Simulation summary

GdOBr (gadolinium oxybromide) [P4/nmm] by SevenNet-0 (machine-learned potential) => lowest optical phonon at the zone centre (negative if imaginary) -196.4 cm⁻¹
In$_4$GeBi$_2$S [I$\bar{4}$2m] by DFT-PBEsol => shear modulus (Hill average) 15.57 GPa, Young's modulus (Hill average) 41.45 GPa, elastic constant C11 54.59 GPa, elastic constant C12 34.33 GPa, elastic constant C13 33.58 GPa, elastic constant C33 56.11 GPa
Y$_3$Se$_2$SF$_3$ [R32] by DFT (LDA) => hole mass (harmonic mean over directions) 0.464 m_e, energy of mixing from YSeF and YSF in the P-6m2 structure 6.407 meV/atom
GaNiSc$_2$ [P4/mmm] by MACE-MPA-0 (machine-learned potential) => energy of formation -0.56 eV per atom
Ni$_2$PdWGe$_2$ [P4mm] by DFT-PBEsol => lowest optical phonon at the zone centre (negative if imaginary) 89.35 cm⁻¹
AlTi$_2$C [R$\bar{3}$m], biaxial ε$_∥$ = -1%, (11$\bar{2}$0) plane by DFT-r2SCAN => density of states within about 0.2 eV of the Fermi level 0.322 states/eV per atom, mean Fermi velocity 4.384 10⁵ m/s, energy relative to the unstrained cell 3.005 meV/atom, mean in-plane stress, positive in tension -3.482 GPa
RbCdP [P63/mmc] by PET-OMat-S (machine-learned potential) => lowest optical phonon at the zone centre (negative if imaginary) 41.35 cm⁻¹
rock-salt ZnO [Fm-3m] by HSE06+D3(BJ) => volume 9.5 Å³ per atom [experiment: ZnO (P63mc): volume 11.90 Å³/atom (293 K, diffraction)]
Cd4Cu [I4/mmm], on the lattice of Au4Cu by DFT-r2SCAN => lowest optical phonon at the zone centre (negative if imaginary) 65.31 cm⁻¹
NbSrSbO$_6$ [Cm] by MACE-MPA-0+D3(BJ) (machine-learned potential) => volume 15.1 Å³ per atom
Ba5Bi2OTe [P4/mmm] by DFT-r2SCAN => mean electron mass 0.25 electron masses
Heusler AlCo$_2$Nb, (001)-plane biaxial strain: +1.6%, cell clamped out of plane by WC => density of states within about 0.2 eV of the Fermi level 0.339 states/eV per atom, mean Fermi velocity 3.150 10⁵ m/s, spin polarisation near the Fermi level 63.76 %, largest spin moment on one atom 0.965 μB [experiment: unstrained AlCo2Nb (Fm-3m): ordered moment 0.67 μB (for Co)]
Cu$_4$AgTi [F$\bar{4}$3m], sheared by +1.5% between the [001] and [110] axes by DFT-HSE06 => density of states within about 0.2 eV of the Fermi level 0.484 states/eV per atom, energy relative to the unstrained cell 0.667 meV/atom, shear stress 1.082 GPa
Zn$_4$NaAs$_3$ [R$\bar{3}$m] by DFT-PBEsol => density of states within about 0.2 eV of the Fermi level 0.061 states/eV per atom
Ge$_4$CuSSe$_4$ [R3m] by DFT-HSE06 => density of states within about 0.2 eV of the Fermi level 0.229 states/eV per atom
Al$_3$IrRu$_4$Ti$_2$ [P4mm] by DFT-PBEsol => bulk modulus 231 GPa
rock-salt germanium monoselenide [Fm$\bar{3}$m] by SCAN+rVV10 (remark: doubtful: the cell's symmetry or starting geometry may have kept it from a lower structure) => volume 21.9 Å³ per atom [experiment: GeSe (Pnma): volume 22.57 Å³/atom (diffraction)]
Nb$_2$TaP$_5$ [Cmc2$_1$] by DFT (LDA) (remark: doubtful: it includes the strain energy of another functional's geometry) => energy of formation -0.40 eV per atom
Au$_2$TlSb [Pm] by r2SCAN+D3(BJ) (remark: doubtful) => mean Fermi velocity 9.450 10⁵ m/s
Al$_2$Pd [P$\bar{6}$2m] by PET-OMAD-S (machine-learned potential) (remark: without LO-TO splitting) => top optical phonon 367 cm⁻¹
Au$_2$GeSSe$_2$ [Imm2] by DFT-r2SCAN => density 7.517 g/cm³, mean distance to the nearest neighbour 2.407 Å, lattice constant a 4.096 Å, lattice constant b 12.19 Å, lattice constant c 5.811 Å, mean distance from the Au site to its 4 nearest neighbours 2.606 Å
AlZnPt$_2$ [P4/mmm] by DFT-PBEsol => energy of formation -0.79 eV per atom
ZrTi2Pd3Zn6 [Imm2] by DFT-r2SCAN => density 8.278 g/cm³, mean distance to the nearest neighbour 2.644 Å, lattice constant a 4.385 Å, lattice constant b 13.15 Å, lattice constant c 6.252 Å, mean distance from Ti to its 8 nearest neighbours 2.651 Å
CdMgCs$_2$Br$_6$ [Fm$\bar{3}$m] by mBEEF => calculated band gap 2.28 eV